Computed values

ZrTiO4 [C2/m], (001) surface, 14.4 Å film
functional: LDA
ionization potential (IP): 6.25 eV

GaS, Te substituting for S in a sheet, 1 in 18
functional: HSE06
remark: doubtful
ionization potential (IP): 6.53 eV

AlPN₂, atomically thin sheet
functional: PBE+D3(BJ)
ionization potential (IP): 6.31 eV

zinc-blende ZnS, (110) facet, 15.2 Å thick film
functional: r2SCAN+D3(BJ)
ionization potential (IP): 6.31 eV
observed: ionisation energy 7.5 eV ((110) face, photoemission)

GaInS₂ [R3m], atomically thin sheet, 1L
functional: PBE+D3(BJ)
remark: doubtful
ionization potential (IP): 6.20 eV

PtSn₂S₃Se₃ [Cm], atomically thin sheet, 2-layer
functional: r2SCAN
remark: doubtful
ionization potential (IP): 6.06 eV

CdMgS₂ [R3̄m], (112̄0) facet, 7.6 Å thick film
functional: HSE06@PBE
ionization potential (IP): 5.87 eV

W₃MoSe₈, atomically thin sheet
functional: WC
ionization potential (IP): 5.34 eV

Bi₂MnTe₄ [R3̄m], atomically thin sheet, 1L
functional: optB88-vdW
ionization potential (IP): 4.79 eV

AlGaPSb, (112̄0) surface slab, film thickness ~8 Å, plane indexed on the ordered lattice
functional: r2SCAN
ionization potential (IP): 5.31 eV

BC8 silicon, (110) facet, H-terminated 7.1 Å slab
functional: PBE
ionization potential (IP): 4.71 eV

GaAl4P5 [R3m], (11-20) surface, 7.7 Å film
functional: PBEsol+D3
ionization potential (IP): 5.52 eV

Zn₂PI [P3m1], (112̄0) facet, 4.0 Å thick film
functional: PBEsol
ionization potential (IP): 5.88 eV

TiSiC₂ [P6₃mc], (112̄0) facet, 6.4 Å thick film
functional: PW91
ionization potential (IP): 4.19 eV

titanium orthosilicate (TiSiO₄) [Cmmm], (010) facet, 9.4 Å thick film
functional: HSE03
ionization potential (IP): 8.19 eV

Zn₅S₃Se₂ [C2], (100) facet, 8.6 Å thick film
functional: PBEsol
ionization potential (IP): 5.71 eV

wurtzite gallium antimonide [P6₃mc], (101̄0) facet, 11.2 Å thick film
functional: PBEsol
ionization potential (IP): 4.48 eV
observed: GaSb (F-43m): ionisation energy 4.76 eV

Ga₂NAs [R3m], (112̄0) facet, 3.6 Å thick film
functional: PBEsol
ionization potential (IP): 5.48 eV

Sb₄S₃Te₃ [Cm], atomically thin sheet, 2-layer
functional: r2SCAN+D4
remark: doubtful
ionization potential (IP): 5.76 eV

Al₃Ga₂P₂As₃ [R3m], (112̄0) facet, 4.0 Å thick film
functional: PBEsol
ionization potential (IP): 5.60 eV

gray As [R-3m], sheet, 1 layer
functional: r2SCAN+D3(BJ)
ionization potential (IP): 5.68 eV

Ba₂Te₃ [I4₁md], (110) facet, 7.0 Å thick film
functional: optB88-vdW
ionization potential (IP): 4.38 eV

cadmium telluride (CdTe), (110) facet, 9.3 Å thick film
functional: PBE
ionization potential (IP): 5.32 eV
observed: ionisation energy 5.78 eV ((110) face)

bulk Janus 3R-MoSSe, atomically thin sheet, 1L
functional: LDA
remark: doubtful
ionization potential (IP): 6.29 eV